black orthorhombic PbCsI3, r2SCAN+rVV10 optimized structure
functional: r²SCAN0
theoretical minimum direct band gap: 3.15 eV

UAl3 (Pm-3m)
functional: HSE06+D3
U spin magnetic moment ms: 2.37 Bohr magnetons

spinel MnFe2O4 (Fd-3m)
functional: r²SCAN
formation energy from the elements: -1.8 eV per atom
lab value: formation enthalpy = -1230 kJ/mol (298 K, thermochemical tables)

Mg3SrSiN4 (I41/a)
functional: RPBE
atomic volume: 13 A^3/atom
lab value: volume = 12.40 Å³/atom (293 K, diffraction)

tetragonal KBH4
functional: MS2
formation energy from the elements: -0.5 eV per atom
lab value: KBH4 (Fm-3m): formation enthalpy = -227.4 kJ/mol (298 K)

VNdO4 (I41/amd)
functional: B3LYP
remark: the highest of several in any direction
longitudinal optical phonon frequency at the Γ point: 953 1/cm

D8m Mo5Si3
functional: revPBE
atomic volume: 15 A^3/atom
lab value: volume = 14.17 Å³/atom (diffraction)

γ-CuTi-type AgTi
functional: rVV10
atomic volume: 18 A^3/atom
lab value: AgTi (P4/mmm): volume = 17.17 Å³/atom (diffraction)

orthorhombic OsB2
functional: r²SCAN+D4
c33: 806 GPa
c44: 198 GPa
c66: 210 GPa

cubic BN, r2SCAN-optimized structure
functional: HSE06
remark: on the structure from r²SCAN
high-frequency dielectric constant: 4.41
lab value: electronic permittivity = 4.5 (zincblende)

rhombohedral Zn2GeO4
functional: r²SCAN+D4
formation energy from the elements: -1.8 eV per atom

1T-PtS2 (P-3m1)
functional: r²SCAN+D3
theoretical Eg: 0.8 eV
lab value: band gap = 0.95 eV

defect chalcopyrite Ga2ZnSe4
functional: PBE0
theoretical Eg: 3.1 eV
lab value: band gap = 2.2 eV (defect chalcopyrite, 298 K, approximate)

YB6 (Pm-3m)
functional: HSEsol
compression modulus: 185 GPa
lab value: bulk modulus = 165.9 GPa (cubic CaB6-type, 300 K, synchrotron X-ray diffraction in diamond anvil cell)

B11 TiAu (P4/nmm)
functional: optB88-vdW
atomic volume: 17 A^3/atom
lab value: TiAu (Pm-3m): volume = 17.23 Å³/atom (diffraction)

orthorhombic FeYO3 (Pnma)
functional: BLYP
remark: the highest of several in any direction
longitudinal optical phonon frequency at the Γ point: 530 1/cm